Simulation summary

[HSE06+D3] LaIn3 (space group Pm-3m): volume = 25 Å^3/atom
[rev-vdW-DF2] Cu3N (space group Pm-3m): volume = 14 Å^3/atom; vs experiment: volume 13.87 Å³/atom (diffraction)